Ni₄In₃Sn₂Sb in P3m1, no. 156; vdW-DF-C09; calculated band gap E_g 0.00 eV
Ba₃GeAlSn₂ in Imm2, no. 44, -4.5% [100] uniaxial strain; WC; calculated band gap E_g 0.00 eV
Nb₂SbO₇F in Cmmm, no. 65, +1.5% equibiaxial strain in (001); r²SCAN; calculated band gap E_g 1.82 eV
Cd4Te3Se in P-43m, +1.6% biaxial strain in the (001) plane; TASK; calculated band gap E_g 1.70 eV
Zr₃Cr₂C₂N₃ in I4mm, no. 107; PBEsol; calculated band gap E_g 0.00 eV
CH₃F₂NOS in P1̄, no. 2, under 0.5 GPa; r2SCAN+D3(BJ)-ATM; calculated band gap E_g 5.68 eV
Mn₃Fe₂Ni₂ in Imm2, no. 44, under 15 GPa; HISS; calculated band gap E_g 0.00 eV
V₂MoO₈ in Cmm2, no. 35; HSE06; calculated band gap E_g 2.06 eV
molybdenum disulfide in P6̄m2, no. 187; PBEsol+DMFT; calculated band gap E_g 1.23 eV
CoNi₄Cu₃ in P2/m, no. 10, +2% biaxial strain parallel to (001), zero out-of-plane strain; HSE06; calculated band gap E_g 0.00 eV
BaNiS3 in P63/mmc; r²SCAN; calculated band gap E_g 0.00 eV
SrNiF₆ in R3̄, no. 148; SCAN+rVV10; calculated band gap E_g 2.53 eV
SmB5C in P4mm; HSE06; calculated band gap E_g 0.00 eV
CuCNS in P6₃mc, no. 186, -0.8% [11̄00] uniaxial strain; r2SCAN0; calculated band gap E_g 3.90 eV [lab value: unstrained CuCNS (P63mc): band gap = 3.6 eV]
AuCu2Ag in I-4m2; PBEsol; calculated band gap E_g 0.00 eV
Nb₃SnGe₅ in C2, no. 5; PBEsol; calculated band gap E_g 0.00 eV
HfRh₄Ag₂Si in P4/mmm, no. 123; WC; calculated band gap E_g 0.00 eV
La₂LuNiAl₃Ge₂ in Amm2, no. 38, +2% [010] uniaxial strain; PBEsol+DMFT; calculated band gap E_g 0.00 eV
TaNiB in Cmcm, at 2 GPa; HSE06; calculated band gap E_g 0.00 eV
HfMoWN₃ in Imm2, no. 44, under 7.5 GPa; HSEsol; calculated band gap E_g 0.00 eV
In₂Ga₂B₄AsP₇ in P1, no. 1, 26% unlike-species pairs, P1 ordering; HSE06 (remark: doubtful: a label or description may not fit the structure that was computed); calculated band gap E_g 0.98 eV
Y₃ScGeBiS₂ in Pm, no. 6; HSE06; calculated band gap E_g 0.00 eV
Cs₂RhBr₅ in P4/mmm, no. 123; HSE06 (remark: doubtful); calculated band gap E_g 0.76 eV
GeSn₅C₂ in Pm, no. 6; HSE06; calculated band gap E_g 0.00 eV